Calculated properties

At the DFT-PBEsol level, ordered Mg$_{0.625}$Cd$_{0.375}$S [P222] (uniaxial [100] strain of +0.5%) shows a theoretical E$_{gap}$ of 2.29 eV.
According to DFT-PBEsol, ZrTiSn2S8 [C2/m] (-3.6% biaxial strain in the (001) plane) has a theoretical E$_{gap}$ of 0.00 eV.
At the DFT-PBEsol level, PdAuSn$_{4}$Sb$_{4}$ [C222] (uniaxial [010] strain of +2.4%, laterally clamped) shows a theoretical E$_{gap}$ of 0.00 eV.
According to optB86b-vdW, selenium monosulfide [C2] (ordered C2 structure with 100% unlike-atom pairs) has a theoretical E$_{gap}$ of 1.00 eV.
At the DFT-PBEsol level, Pb$_{2}$SnTiO$_{6}$ [P4mm] (external pressure of 6 GPa) shows a theoretical E$_{gap}$ of 1.69 eV.
At the AM05 level, ThRu2 [Fd-3m] (+2% biaxial strain in the (001) plane) shows a theoretical E$_{gap}$ of 0.00 eV. When unstrained ThRu2 (Fd-3m) is measured, the band gap is 0 eV (a metal, no gap).
At the DFT-PBE level, cadmium germanium nitride [P3m1] shows a theoretical E$_{gap}$ of 0.00 eV.
At the DFT-r2SCAN level, ordered RuGe$_{0.25}$Si$_{0.75}$ [P2$_{1}$] shows a theoretical E$_{gap}$ of 0.21 eV.
At the PBE0@PBE level, SnWO$_{5}$ [Pmn2$_{1}$] (external pressure of 3 GPa) shows a theoretical E$_{gap}$ of 3.23 eV.
At the DFT-HSE06 level, ordered Ge$_{0.25}$Si$_{0.75}$O$_{2}$ [C2/m] (uniaxial [001] strain of +1%) shows a theoretical E$_{gap}$ of 5.78 eV.
According to GW (G₀W₀@PBE), scandium nitride [P6$_{3}$/mmc] has a theoretical E$_{gap}$ of 1.59 eV. When ScN (Fm-3m) is measured, the band gap is 0.9 eV.
At the HSE06@PBE level, lithium metathioborate [R3m] shows a theoretical E$_{gap}$ of 2.00 eV.
According to TPSS, AlSb [F-43m] has a theoretical E$_{gap}$ of 1.33 eV. Experiment gives it a band gap of 1.6 eV.
At the DFT (LDA) level, CsRbClI [P4mm] shows a theoretical E$_{gap}$ of 3.82 eV.
According to DFT-PBEsol, TiPdSi$_{2}$ [Pmn2$_{1}$] (uniaxial [100] strain of +1%) has a theoretical E$_{gap}$ of 0.00 eV.
At the HSE06@PBE level, ordered InTe$_{0.5}$Se$_{0.5}$ [R3m] (remark: doubtful: the gap is so narrow that the bands may be crossed or inverted) shows a theoretical E$_{gap}$ of 0.12 eV.
According to DFT-HSE06, Mo2Se3Te [P3m1] (-1% biaxial strain in the (0001) plane) has a theoretical E$_{gap}$ of 1.06 eV. Experiment gives Mo2Se3Te (alloy, P63/mmc) an optical gap of 1.42 eV (1 layer, photoluminescence peak).
At the DFT-HSE06 level, Zn$_{2}$SnGeO$_{6}$ [R3] shows a theoretical E$_{gap}$ of 3.23 eV.
According to DFT-PBE, Cd$_{6}$S$_{5}$Te [P3m1] ((0001) biaxial strain, ε = -2.25%) has a theoretical E$_{gap}$ of 0.00 eV.
At the DFT-PBE level, gallium nitride [P6$_{3}$/mmc] shows a theoretical E$_{gap}$ of 1.08 eV. Measurements on GaN (2H, P63mc) find a band gap of 3.39 eV (direct).
According to PW91, BaCuO2 [Cmcm] has a theoretical E$_{gap}$ of 0.00 eV.
At the DFT-HSE06 level, Sc$_{2}$AlIn$_{3}$N$_{6}$ [C2/m] ([100], [010] shear strain component = +3.38%) shows a theoretical E$_{gap}$ of 2.99 eV.
At the DFT-PBE level, HfGeO4 [P-4m2] (at 20 GPa) (remark: doubtful) shows a theoretical E$_{gap}$ of 1.48 eV.
According to PW91, RuNi3Ge4 [Pm] has a theoretical E$_{gap}$ of 0.00 eV.
According to DFT-PBE, Al$_{3}$PAs$_{2}$ [P3m1] (constrained to the Ga$_{3}$PAs$_{2}$ lattice) has a theoretical E$_{gap}$ of 1.43 eV.
According to SCAN, SnSi7 [P-43m] has a theoretical E$_{gap}$ of 0.42 eV.
According to DFT-PBEsol, hcp palladium [P6$_{3}$/mmc] ((10$\bar{1}$0) biaxial strain, ε = +2%) has a theoretical E$_{gap}$ of 0.00 eV. Experiment gives unstrained Pd (phase not stated) a band gap of 0 eV (a metal, no gap).
At the DFT-r2SCAN level, Li$_{5}$F$_{3}$Cl$_{2}$ [R$\bar{3}$m] (external pressure of 3 GPa) shows a theoretical E$_{gap}$ of 5.68 eV.
At the RPBE level, TiZrGe [Cmcm] ((001) biaxial strain, ε = +1.2%) shows a theoretical E$_{gap}$ of 0.00 eV.
At the DFT-PBE level, 2H delafossite copper indium oxide ((11$\bar{2}$0) biaxial strain, ε = +0.8%) shows a theoretical E$_{gap}$ of 0.16 eV.
According to HSE06@PBE, Ta2O5 [I4/mmm] (at 4 GPa) has a theoretical E$_{gap}$ of 3.54 eV. Measurements on Ta2O5 (phase not stated) at ambient pressure find a band gap of 3.9 eV.
At the revTPSS level, ordered InSe$_{0.5}$S$_{0.5}$ [Pm] (uniaxial [100] strain of -3%) shows a theoretical E$_{gap}$ of 0.82 eV.